DFT results

[r2SCAN+rVV10] HfMoSb4 (Cm): average volume per atom = 22.9 Å3/atom
[HSE06] Cd1 O3 Zn2 (No. 9): average volume per atom = 13.2 Å3/atom
[r2SCAN] In3 La3 Ni2 (No. 189): average volume per atom = 25.1 Å3/atom
[r2SCAN+U] B2 Ge1 Ni1 O6 (No. 148): average volume per atom = 8.6 Å3/atom
[r2SCAN] Ga1 Ni1 Sn1 (No. 62): average volume per atom = 16.8 Å3/atom
[r2SCAN] La12Ni6Zn (Im-3): average volume per atom = 27.6 Å3/atom
[r2SCAN] Fe5Ga2Si (Pmmn): average volume per atom = 12.1 Å3/atom
[rev-vdW-DF2] Cu2 Te3 (No. 12): average volume per atom = 23.2 Å3/atom
[rev-vdW-DF2] B4 C1 Cl6 O1 (No. 160): average volume per atom = 21.3 Å3/atom [measured: volume 22.69 Å³/atom (292 K, diffraction)]
[r2SCAN+U] O4 Sc1 V2 (No. 141): average volume per atom = 11.3 Å3/atom
[r2SCAN] Ti7Ni3 (P4/mmm): average volume per atom = 14.7 Å3/atom
[r2SCAN] C1 Ga1 Mn3 (No. 221): average volume per atom = 12.6 Å3/atom [measured: volume 11.83 Å³/atom (diffraction)]